Computed values

| crystal | symmetry | system | measured | functional | remark | atomic volume [Å³/atom] |
|---|---|---|---|---|---|---|
| cubic Zr6AuAg | Pm-3, #200 | - | - | PBEsol | - | 20 |
| orthorhombic SrNi2Zn2 | Fmmm, #69 | - | - | HSEsol | - | 17 |
| trigonal Sr3OSe2 | P-3m1, #164 | - | - | r2SCAN | - | 26 |
| stannite copper cadmium tin sulfide | - | P = 3 GPa | - | PET-MAD-S 1.6 (machine-learned potential) | - | 20 |
| Sb2CrO2S3 | I4/mmm | - | - | BEEF-vdW | - | 17 |
| tetragonal CdMgSe2 | P4/mmm, #123 | - | - | SevenNet-l3i5 (machine-learned potential) | - | 23 |
| monoclinic arsenic sulfoiodide (AsSI) | P21/m, #11 | - | - | rVV10 | - | 30 |
| tetragonal Hg3Zn4Te7 | I-4m2, #119 | - | - | LDA | - | 30 |
| rhombohedral LuCoH6 | R-3m, #166 | - | - | TPSS | doubtful: the cell may not be fully relaxed | 6 |
| cubic helium (He) | Pm-3n, #223 | - | - | r2SCAN+D3(BJ) | doubtful: two programs disagree under rVV10 | 44 |
| monoclinic silicon carbide (SiC) | C2/m, #12 | -3.6% [100] uniaxial strain | unstrained SiC (R3m): volume = 10.33 Å³/atom (diffraction) | OFR2 | - | 11 |
| cubic CuGaC4N4 | P-43m, #215 | - | - | TPSS | - | 20 |